Task: estimate the HSE06 result for MoSi2-type Au2Al (biaxial ε_∥ = +3%, (110) plane) (remark: doubtful).
Answer: strain energy per atom 10.03 meV per atom

Task: estimate the PET-MAD-S 1.6 (machine-learned potential) result for NaAlAsH (space group P63mc, no. 186).
Answer: min. optical phonon freq. at Γ (imag. as negative) 59.81 cm⁻¹

Q: What does PBEsol give for In4GaAsBi4 (space group Imm2, no. 44) (lattice parameters set to In4GaAsSb4 values)?
A: The DOS near E_F (about ±0.2 eV) is 0.077 states/eV per atom.

Task: estimate the rev-vdW-DF2 result for Hf2ZrTi3N6 (space group C2/m, no. 12).
Answer: DOS near E_F (about ±0.4 eV) 0.394 states/eV per atom

Task: estimate the LDA result for BaCaAg2Sn2 (space group Imm2, no. 44) (remark: doubtful: it includes the strain energy of another functional's geometry).
Answer: ΔH_f -0.54 eV atom⁻¹

Task: estimate the HSE06+BSE result for cubic CaF2 (biaxial ε_∥ = +1%, (110) plane).
Answer: E_B of the lowest-lying direct exciton 1.318 eV, first bright exciton energy E_X 8.213 eV and n_BSE(589 nm) 1.573
In experiments on unstrained CaF2 (Fm-3m), the exciton binding energy is 1 eV (single crystal, from exciton peak to conduction band bottom, spectra accuracy about 0.6 eV, X-ray emission/quantum yield spectra) and the refractive index is 1.434 (at 589 nm).

Q: What does HSE06 give for ZrPtNi4 (space group F-43m)?
A: The DOS near E_F (about ±0.2 eV) is 0.573 states/eV per atom, the G_Hill is 97.25 GPa, the Hill Young's modulus E_H is 253.6 GPa, the C11 is 341.1 GPa, the C12 is 153.0 GPa and the C44 is 99.45 GPa.

Q: What does BLYP give for LiLu2NbO6 (space group R3, no. 146)?
A: The computed band gap is 3.67 eV.

Q: What does LDA give for Mg2Ga2S5 (space group P-3m1) (remark: without LO-TO splitting)?
A: The maximum zone-center phonon frequency (no LO-TO splitting) is 467 cm⁻¹.

Q: What does M06-SX give for YPb2BiO6 (space group C2/m)?
A: The computed band gap is 3.17 eV.

Q: What does vdW-DF-cx give for Ta2Mo4C3N3 (space group P3m1, no. 156)?
A: The ΔH_f is -0.51 eV atom⁻¹.

Q: What does mBEEF give for YAuS2 (space group P2/m)?
A: The cell volume per atom is 23.8 A^3/atom.

Task: estimate the MACE-MPA-0 (machine-learned potential) result for Rb2Ag2TiSe4 (space group C222, no. 21).
Answer: K_0 19 GPa

Task: estimate the MACE-MPA-0 (machine-learned potential) result for HfGeO4 (space group Cmmm, no. 65) (biaxially strained by +3% in the (001) plane, cell otherwise fixed).
Answer: min. optical phonon freq. at Γ (imag. as negative) 131.8 cm⁻¹

Task: estimate the r2SCAN result for SrN2 (space group I4/mmm, no. 139).
Answer: phonon-limited in-plane resistivity ρ_ab at 300 K 17.59 μΩ-cm, phonon-induced electrical resistivity in the c direction at 300 K 9.188 μΩ-cm, electron-phonon coupling constant λ 0.310 and electronic mean free path at T = 300 K 9.354 nm

Q: What does LDA give for Mg2ZnSi (space group Amm2, no. 38)?
A: The DOS near E_F (about ±0.2 eV) is 0.281 states/eV per atom and the average Fermi velocity is 8.856 10⁵ m/s.

Q: What does BEEF-vdW give for NbO (space group Pm-3m) (at 2.5 GPa)?
A: The cell volume per atom is 12.6 A^3/atom.
Experimentally, NbO (Pm-3m) at ambient pressure has a volume of 12.44 Å³/atom (diffraction).

Task: estimate the HSE06 result for CaNi4O8 (space group R-3m, no. 166) ([0001] axis strained uniaxially by -1%).
Answer: max. atomic spin moment m_s 1.732 μ_B, strain energy per atom 0.495 meV per atom and uniaxial stress (+ tensile, − compressive) -1.333 GPa

Q: What does WC give for Cs2HgGeSe4 (space group I-42m, no. 121)?
A: The ΔH_f is -0.71 eV atom⁻¹.

Q: What does PBEsol give for TaRhCo (space group P63/mmc)?
A: The ρ_calc is 14.06 g/cc, the average nearest-neighbor distance ⟨d_NN⟩ is 2.499 Å, the length of lattice vector a is 4.217 Å, the unit cell dimension c is 5.259 Å and the average distance from the Rh site to its 14 nearest neighbors is 2.747 Å.

Q: What does PET-MAD-S 1.6 (machine-learned potential) give for BiSbO4 (space group I41/a, no. 88) (lattice parameters set to BiVO4 values) (remark: without LO-TO splitting)?
A: The maximum zone-center phonon frequency (no LO-TO splitting) is 765 cm⁻¹.
Experimentally, unstrained BiSbO4 (C2/c) has a highest zone-centre phonon of 783 cm⁻¹ (powder, Raman).

Task: estimate the HSE06 result for MoSn2S6 (space group R-3).
Answer: computed band gap 0.00 eV

Task: estimate the r²SCAN+SOC result for Au2ZnGeTe4 (space group I-4, no. 82).
Answer: cell volume per atom 29.8 A^3/atom

Task: estimate the LDA result for Hf2ZrTaN4 (space group P3m1, no. 156) (remark: doubtful: it includes the strain energy of another functional's geometry).
Answer: ΔH_f -2.19 eV atom⁻¹